| Formula | Symmetry | System | measured | Theory | Remark | Result |
|---|---|---|---|---|---|---|
| iron nickel oxide Fe2NiO3 | I4/mmm | - | - | PET-OMat-S (machine-learned potential) | - | bulk modulus 150 GPa |
| SnSiO4 | C2221 | - | - | PBE+D3(BJ) | doubtful: it relaxed to a cell whose proportions differ from the given one's by over 8% | formation energy -1.98 eV per atom |
| SiSe2 | Ibam | neutral selenium self-interstitial (Se_{i}), 48-atom cell, Si-rich | - | SevenNet-l3i5+D3(BJ) (machine-learned potential) | - | formation energy 1.35 eV |
| SrAlSiH | P3m1 | - | band gap = 0.63 eV (powder, optical absorption) | SCAN | - | calculated band gap 0.87 eV |
| rutile-type SiO2(1 0 0) slab | - | 8.4 Å film | SiO2 (amorphous): ionisation energy = 9.4 eV | DFT-PBE | - | ionization potential 9.01 eV |
| yttrium scandium indium nitride Y2Sc3InN6 | Cm | - | - | LAK | - | calculated band gap 1.27 eV |
| zinc-blende GaP(1 1 0) slab | - | 11.5 Å film | surface energy = 1.9 J/m² (zinc-blende, (110) face) | DFT (LDA) | doubtful: it includes the strain energy of another functional's geometry | surface energy 1.01 J/m² |
| Pb2SSe | R-3m | (11-20) surface, 4.2 Å film | - | DFT-PBEsol | - | surface energy 0.27 J/m² |
| AlIn5As6 | Cm | (010) surface, 19.2 Å film | - | DFT-PBE | - | ionization potential 4.79 eV |
| MnSbSe2I | C2/m | - | - | DFT-PBEsol | - | largest spin moment on one atom 4.248 μB |
| HfGeSi4N8 | Pm | - | - | GFN1-xTB (tight binding) | - | shear modulus (Hill average) 41.25 GPa; Young's modulus (Hill average) 111.6 GPa; highest zone-centre vibration of the computed cell 983.2 cm⁻¹; Poisson's ratio (Hill average) 0.352; longitudinal speed of sound in a polycrystal 6.251 km/s; transverse speed of sound in a polycrystal 2.985 km/s |
| hafnium tantalum niobium carbide HfTaNb2C4 | P4mm | neutral vacant niobium site (Va_{Nb}) (site 1 of 2), 32-atom cell | - | r2SCAN+SOC | - | density of states within about 0.4 eV of the Fermi level 0.262 states/eV per atom |
| indium gallium phosphide In5GaP6 | Pm | cadmium replacing indium (Cd_{In}) (site 1 of 5), 1 in 10 | - | DFT (LDA) | - | lattice constant a 7.019 Å; lattice constant b 4.045 Å; lattice constant c 10.00 Å; mean distance from the doped site to its 4 nearest neighbours 2.492 Å; change in volume per atom -0.443 % |
| W3Ge2Si4 | C2/m | - | - | MACE-MPA-0 (machine-learned potential) | - | volume 14.1 Å³ per atom |
| yttrium oxide Y2O3 | R-3c | - | Y2O3 (Ia-3): band gap = 5.5 eV | DFT-PBE | - | calculated smallest direct gap 4.623 eV |
| hafnium zirconium oxide HfZrO4 | Pmmn | (0 1 0) surface plane, 3.6 Å film | - | HSE06@PBE | - | calculated band gap 5.54 eV |
| Cu3Sn intermetallic | P63/mmc | - | Cu3Sn (Cmcm): band gap = 0 eV (metallic, no gap) | rSCAN | - | calculated band gap 0.00 eV |
| Mg6AgIn intermetallic | P4/mmm | - | - | DFT (LDA) | - | density of states within about 0.4 eV of the Fermi level 0.372 states/eV per atom |
| fluorite CdF2(1 1 1) slab | Fm-3m | 9.5 Å film | CdF2 (fluorite, Fm-3m): electron affinity = 4 eV (single crystal, photoemission yield) | PBEsol+D3(BJ) | - | electron affinity 5.38 eV |
| magnesium cadmium zinc oxide MgCdZn2O4 | P3m1 | - | - | DFT (LDA) | - | hole mass (harmonic mean over directions) 0.550 m_e |
| titanium tantalum niobium carbide Ti3Ta2NbC6 | P2/m | - | - | DFT-r2SCAN | - | density of states within about 0.4 eV of the Fermi level 0.276 states/eV per atom; energy of mixing from TiTaC2 and TiNbC2 in the P2/m structure -1.324 meV/atom |
| Al2GaP2As | P3m1 | neutral Ga vacancy, 24-atom cell, from the pure elements | - | MACE-MPA-0 (machine-learned potential) | - | formation energy 2.88 eV |
| Sr2GaSbO6 | P4/mbm | neutral Sr vacancy, 40-atom cell | - | DFT-PBEsol | - | mean outward shift of the defect site's first shell of neighbours 0.120 Å; largest shift of a host atom 0.151 Å |
| Ge4H | - | free-standing 2D crystal | - | DFT-r2SCAN | - | ionization potential 4.44 eV |
| BaCaAl7Ga | P2 | - | - | DFT-PBE | - | density 3.208 g/cm³; mean distance to the nearest neighbour 2.808 Å; lattice constant a 6.327 Å; lattice constant b 6.353 Å; lattice constant c 6.430 Å; β of the conventional cell 119.2 ° |
| Ti2S3Se | P3m1 | neutral Se vacancy, 24-atom cell, from the pure elements | - | r2SCAN+D3(BJ) | - | formation energy 2.80 eV |
| MgYAg intermetallic | P31m | - | - | DFT (LDA) | - | density of states within about 0.4 eV of the Fermi level 0.875 states/eV per atom |
| lead bromide PbBr2 | P63mc | free-standing 2D crystal, 1 layer | bulk PbBr2 (Pnma): band gap = 4.1 eV (8 K, two-photon excitation spectroscopy) | HSE06@PBE | - | calculated band gap 3.65 eV |
| paraelectric SbSI | Pnma | Se substituting for I, 1 in 8 | - | r2SCAN+D3(BJ) | - | substitution energy 1.64 eV |
| WSSe | - | sheet | - | DFT-PBEsol | doubtful | ionization potential 5.63 eV |
| Al5InGa2P6As2 | P1 | neutral interstitial copper atom (Cu_{i}), 32-atom cell | - | DFT (LDA) | - | calculated widest gap near the Fermi level 0.615 eV; calculated gap between filled and empty levels 0.000 eV |
| Ge9Si5 | Cm | neutral antisite germanium on the silicon sublattice (Ge_{Si}) (site 2 of 5), 42-atom cell | - | HSE06@PBE | doubtful: the k-points may have missed a band edge, or a crossing of bands | calculated widest gap near the Fermi level 1.053 eV; calculated gap between filled and empty levels 1.053 eV |